Computed values

Formula; Symmetry; System; Functional; Volume [Å³/atom]; measured
LiHgB2C2; P-3m1, no. 164; at 4 GPa; r2SCAN+D3(BJ)-ATM; 9.9; -
rutile niobium(IV) oxide; -; -; r2SCAN; 11.8; NbO2 (I41/a): volume = 11.68 Å³/atom (diffraction)
InGa2B2P5; I-4m2; -; PET-OMAD-S (machine-learned potential); 17.2; -
InSbNi2O6; R3; +2% biaxial strain in the (0001) plane; PBEsol; 11.1; -
B4AlNP4; R3m; -; r2SCAN; 11.6; -
MgSc4CdAl2; R-3m; -1% biaxial strain in the (10-10) plane; LDA; 19.2; -
2H-aluminium nitride; -; +0.8% biaxial strain in the (10-10) plane; CHGNet 0.3.0+D3(BJ) (machine-learned potential); 10.5; unstrained AlN (P63mc): volume = 10.43 Å³/atom (diffraction)
Sr2ZrTiO6; P4/mmm, no. 123; -; rigid-ion Morse (force field); 13.2; -